compound & symmetry & case & method & result & measured \\
\hline
orthorhombic BaSi$_{2}$ & Pnma, #62 & under biaxial strain of -1.6% in the (010) plane & PBEsol0 & theoretical minimum vertical band gap 1.921 eV & BaSi2 (Pnma): smallest direct gap 1.39 eV (film, 500 nm, 295 K, direct absorption edge from photocurrent spectrum) \\
Li2GeMoN4 & I-4 & +2% biaxial strain in the (001) plane, other dimensions held & DFT (PBEsol) & lowest zone-center optical phonon frequency (negative if imaginary) 233.3 cm-1 & - \\
W$_{3}$TaSi$_{8}$ & P4/mmm, #123 & - & PET-OMAD-S (machine-learned potential) & lowest zone-center optical phonon frequency (negative if imaginary) 82.96 cm-1 & - \\
V2AlZn5 & C222 & - & DFT (PBEsol) & net spin moment 0.56 μ_B/atom & - \\